Computed values

formula  space group  system  theory  remark  result  measured
AlBNSb  P3m1  -  rev-vdW-DF2  -  density of states N(E) averaged over approximately EF ± 0.2 eV 0.259 states/eV per atom  -
Au2Pb  Fd-3m  +1.6% biaxial strain in the (001) plane, other dimensions held  r2SCAN  without LO-TO splitting  highest optical phonon frequency at Γ 159 cm^-1  -
Al₆PAs₂Sb₃  P3m1  -  LDA  -  directional harmonic mean hole mass ⟨1/mh*⟩⁻¹ 0.261 m0  -
CrHfN₂  P4/mmm  -  RPBE  -  density of states N(E) averaged over approximately EF ± 0.2 eV 0.365 states/eV per atom; avg. Fermi velocity vF 5.454 10⁵ m/s; spin polarization near EF 34.27 %; maximum local spin moment 2.739 μB  -
MoSeTe  -  atomically thin sheet, in-plane strain: +3%, biaxial  r2SCAN  doubtful  VBM depth below vacuum 5.7 eV  -
ordered NiSi₀.₅Ge₀.₅  Pmc2₁  -  PBE  -  atomic volume 13 Å^3/atom  -
Pt₉Fe₂Mn  P4/mmm  -  PBE  -  magnetization M 1.1 μB per atom  -
Nb3CrN4  Imm2  at 3 GPa  r2SCAN  -  N(EF) 0.344 states/eV per atom  -
ordered In₀.₅Al₀.₅Sb  Pmn2₁  biaxial ε∥ = -0.75%, (100) plane  PBEsol  -  cell length a 4.499 angstrom; lattice parameter b 7.674 angstrom; lattice parameter c 7.296 angstrom; crystallographic density Dx 5.081 g/cm³; average distance from each atom to its closest neighbor 2.690 angstrom; min. In–1NN distance 2.788 angstrom  -
wurtzite ZnO  P63mc  -  PET-OMAD-S (machine-learned potential)  -  atomic volume 12 Å^3/atom  volume = 11.90 Å³/atom (293 K, diffraction)
Zn₃CaO₄  I4̄2m  -  PET-OMat-S+D3(BJ) (machine-learned potential)  -  atomic volume 13 Å^3/atom  -
ordered Sn₀.₂₅Si₀.₇₅C  Amm2  -0.8% [100] uniaxial strain  HSE06@PBE  -  calculated minimum vertical band gap 2.072 eV  -
ordered W₀.₅Mo₀.₅  Cmme  biaxial ε∥ = +2%, (100) plane  r2SCAN  -  atomic volume 16 Å^3/atom  -
IrTaO₄  Cmmm  -  r2SCAN  -  density of states N(E) averaged over approximately EF ± 0.2 eV 0.189 states/eV per atom  -
ZnLiCsF₄  P4/mmm  -  r2SCAN  -  calculated bandgap 4.7 eV  -
MgZnO2  R-3m  -1.2% uniaxial strain along [0001]  PBE+D3  -  atomic volume 10 Å^3/atom  -
Rb₂Se₅  P2₁2₁2₁  -  PBE  -  enthalpy of formation -0.6 eV atom⁻¹  -
ordered Sc₀.₆Al₀.₄N  I4/mmm  +3.38% shear deformation between [110] and [001]  PBE  -  calculated minimum vertical band gap 0.243 eV  -
Sc₂BiTiO₆  R3  -  PBEsol  -  enthalpy of formation -2.8 eV atom⁻¹  -
VS₂  -  atomically thin sheet, uniaxially strained in-plane by +3%, normal to a shortest lattice vector, remaining dimensions unchanged  PBEsol  doubtful  density of states N(E) averaged over approximately EF ± 0.2 eV 0.417 states/eV per atom  -
Ga3AlO6  R3  -2.4% uniaxial strain along [1-100]  PBEsol  -  mean strain normal to the load axis 0.731 %  -
SnPbO₃  P4mm  -  GW (G0W0@LDA)  -  calculated minimum vertical band gap 3.779 eV  SnPbO3 (Fd-3m): band gap = 2.8 eV (powder, UV-vis diffuse reflectance)
rhombohedral WS₂  -  -  rev-vdW-DF2  -  atomic volume 18 Å^3/atom  volume = 17.74 Å³/atom (diffraction)
GaIn₂Sb₃  P3m1  -  r2SCAN  doubtful  density of states N(E) averaged over approximately EF ± 0.2 eV 0.016 states/eV per atom  -